| formula | space group | system | functional | remark | calculated minimum direct band gap [eV] | measured |
|---|---|---|---|---|---|---|
| cubic BaTiO3 | Pm-3m | +1.5% biaxial strain in the (110) plane | PBEsol | - | 1.710 | unstrained BaTiO3 (Pm-3m): band gap 3.41 eV (thermal gap from high-temperature equilibrium conductivity (above 600 C), conductivity minimum vs PO2) |
| orthorhombic GeS2 | - | - | HSE06 | - | 3.518 | - |
| LiAuTa2O6 | R3 | on the lattice of LiAgTa2O6 | PBE | - | 1.872 | - |
| TaNbO5 (tantalum niobium oxide) | Cmcm, No. 63 | - | HSE03 | - | 2.347 | - |
| PbTiBr6 (lead titanium bromide) | R3, No. 146 | - | LDA | - | 1.390 | - |
| Ga4TeSe3 | P3m1 | -3% biaxial strain in the (0001) plane, other dimensions held | PBE0@PBE | - | 2.136 | - |
| Ga2TeSe | P3m1, No. 156 | +1.6% uniaxial strain along [11-20] | HSE06@PBE | - | 0.315 | GaTe0.5Se0.5 (alloy, monoclinic, C2/m): band gap 1.8 eV (nanostructure, photoluminescence) |
| wurtzite InSb | P63mc, No. 186 | - | r2SCAN+rVV10 | doubtful: the gap is so narrow that the bands may be crossed or inverted | 0.114 | InSb (cubic, F-43m): band gap 0.18 eV (300 K) |
| CLYC (Cs2LiYCl6) | - | +1% uniaxial strain along [110] | HSE06 | - | 6.368 | unstrained Cs2LiYCl6 (Fm-3m): band gap 7.5 eV (estimate from optical spectroscopy) |
| ScTlS2 (scandium thallium sulfide) | P63/mmc, No. 194 | +3.6% shear strain between [0001] and [1-100] | HSE06 | - | 2.671 | - |
| LuBiAl2O6 (lutetium bismuth aluminum oxide) | P4/mmm, No. 123 | - | revPBE | - | 2.995 | - |
| rutile SnO2 | P42/mnm, No. 136 | +2.4% shear strain between [100] and [001] | HSE06@PBE | - | 2.717 | unstrained SnO2 (P42/mnm): band gap 3.3 eV (powder, diffuse-reflectance absorption edge) |
| cubic K2SnBr6 | Fm-3m | at 2 GPa | r²SCAN | - | 1.400 | - |
| Al3GaN4 (aluminum gallium nitride) | P3m1, No. 156 | +1.5% shear strain between [1-100] and [0001] | HSE06@PBE | - | 4.446 | Al3GaN4 (alloy, P63mc): band gap 5.2 eV (film, doped, 295 K, photoluminescence) |
| Ge3Si7 | Imm2, No. 44 | +3% biaxial strain in the (001) plane, other dimensions held | rVV10 | - | 0.760 | - |
| Ba2ZrTiO6 (barium zirconium titanium oxide) | P4/mmm, No. 123 | +2% biaxial strain in the (100) plane | PBE0 | - | 4.371 | - |